r²SCAN run on TiFeCoSi in P4/nmm, no. 129 finished: highest magnetic moment on any atom = 1.09 μ_B, saturation magnetization = 0.25 T, absolute DOS spin polarization at EF = 100 %, ferromagnetic stabilization energy relative to the lowest competing magnetic order = 36 meV per magnetic atom; vs experiment: TiFeCoSi (F-43m): saturation moment per atom = 0.3108 μB (magnetometry)
r²SCAN run on Sr2CaSnS4 in P2/m, no. 10 finished: magnetization M = 0.00 μB per atom
r²SCAN run on LiMn2Ge2 in I4/mmm, no. 139 finished: ferromagnetic stabilization energy relative to the lowest competing magnetic order = -188.3 meV per magnetic atom
GGA-PBE run on Ag3Hf2F14 in C2/m, no. 12 finished: E_f = -2.49 eV/atom
r2SCAN0 run on RbTaF6 in Fm-3m finished: calculated smallest valence-to-conduction band separation at the same k-point = 10.18 eV, D_calc = 3.04 g/cm3, formation energy with respect to competing phases = 18 meV/atom
r²SCAN run on Cu(OH)F in P21, no. 4 finished: volume = 9.1 Å3/atom; vs experiment: Cu(OH)F (P21/c): volume = 9.87 Å³/atom (diffraction)
r2SCAN+U run on CuCrO4 in Cmcm, no. 63, element: Li finished: calculated Eg after Li filling = 0.00 eV
r²SCAN run on Ta5Ni2C3 in I4/mmm, no. 139 finished: volume = 12.5 Å3/atom
HSE run on HfNF in R-3m finished: calculated band gap = 3.64 eV
an independent-particle absorption spectrum with spin-orbit coupling (PBE, with HSE06's shift) run on Cs2UO4 in I4/mmm, gap: HSE06, wavelength: 589, thickness: 500 finished: calculated optical absorption edge minus bandgap (with SOC) = 0.56 eV, difference in optical absorption threshold between polarizations including spin-orbit interaction = 0.46 eV, absorption coefficient at 589 nm with SOC = 0.00 per μm, maximum theoretical photovoltaic efficiency of a 500 nm thick absorber layer including spin-orbit coupling = 0.5 %, real part of the complex refractive index at 589 nm including spin-orbit effects = 1.99, optical birefringence at λ = 589 nm with spin-orbit interaction = 0.008
r2SCAN linear response, Monte Carlo run on Cu5Fe3S6Cl2 in I-43m, no. 217, transition: Néel finished: Néel temperature from linear-response theory = 798 K
the Hubbard-I limit (on PBEsol, with multiplets scaled to measurement) run on SmZnSb2 in P4/nmm, no. 129 finished: E(empty 4f) − EF = 0.30 eV, lanthanide valence in the Hubbard-I approximation = 3
RPBE against the same mixture run on WNiP in P-62m, compare: mixture finished: RPBE reaction energy for formation from the competing phases = 47 meV/atom
HSE run on CaHf2O3F4 in R-3m finished: calculated smallest valence-to-conduction band separation at the same k-point = 5.82 eV, D_calc = 7.00 g/cm3, formation energy with respect to competing phases = 198 meV/atom
r²SCAN run on LiNiS2 in I-42d finished: D_calc = 2.89 g/cm3, formation energy with respect to competing phases = 182 meV/atom, atomization energy per atom = 3.71 eV/atom
r²SCAN run on Hg2NiWO6 in Imm2, no. 44 finished: highest magnetic moment on any atom = 0.81 μ_B, saturation magnetization = 0.00 T, ferromagnetic stabilization energy relative to the lowest competing magnetic order = -32 meV per magnetic atom
r²SCAN run on YScNi4 in F-43m, no. 216 finished: volume = 14.2 Å3/atom
r2SCAN+U run on BaCo2(PO4)2 in P-3, no. 147 finished: E_f = -2.44 eV/atom
GGA-PBE run on NaBO2 in I-42d finished: magnetization M = 0.00 μB per atom
GGA-PBE run on ErPdZn in P-62m finished: E_f = -0.75 eV/atom
r2SCAN+rVV10 run on Ho2LuAlS6 in R3, no. 146 (remark: 4f moments left out) finished: magnetization M = 0.00 μB per atom
r2SCAN+D4 run on SbSBr in P3m1, no. 156 finished: magnetization M = 0.00 μB per atom
GGA-PBE run on K2PdSe2 in Immm, no. 71 finished: D_calc = 4.06 g/cm3, formation energy with respect to competing phases = -36 meV/atom, atomization energy per atom = 3.05 eV/atom
r²SCAN run on Fe3Ir2 in P4/m, no. 83 finished: highest magnetic moment on any atom = 3.38 μ_B, saturation magnetization = 2.01 T, absolute DOS spin polarization at EF = 57 %, ferromagnetic stabilization energy relative to the lowest competing magnetic order = 17 meV per magnetic atom